First-principles data

According to MACE-MPA-0+D3(BJ) (machine-learned potential), ZnHgSnTe3 (Cm) has a volume of 34.3 Å³ per atom.
According to DFT-PBE, Al2SbAs (P3m1) has a volume of 26.7 Å³ per atom.
At the DFT-PBE level, CoRuMoTa (Pmmm) shows a volume of 14.5 Å³ per atom.
At the Stillinger-Weber (force field) level, Cd3SSeTe (P3m1) shows a volume of 28.6 Å³ per atom.
At the DFT (LDA) level, fluorite-type iridium(IV) oxide shows a volume of 9.5 Å³ per atom. When IrO2 (P42/mnm) is measured, the volume is 10.68 Å³/atom (diffraction).
At the PET-OMat-S (machine-learned potential) level, wurtzite indium monoantimonide (uniaxially strained by +2.4% along [11-20]) shows a volume of 36.9 Å³ per atom. Measurements on unstrained InSb (F-43m) find a volume of 34.12 Å³/atom (diffraction).
According to SevenNet-0 (machine-learned potential), PbGe2Si5 (R3m) has a volume of 23.6 Å³ per atom.
At the DFT-PBEsol level, B6P (R-3m) (-2% biaxial strain in the (10-10) plane) shows a volume of 8.4 Å³ per atom.